Calculated properties

[r2SCANh] Bi2Ti5Sn17O48 [C2]: average volume per atom = 11.9 Å³ per atom
[r2SCAN+rVV10] yttrium arsenide [P63/mmc]: average volume per atom = 29.9 Å³ per atom; vs experiment: YAs (Fm-3m): volume 24.21 Å³/atom (diffraction)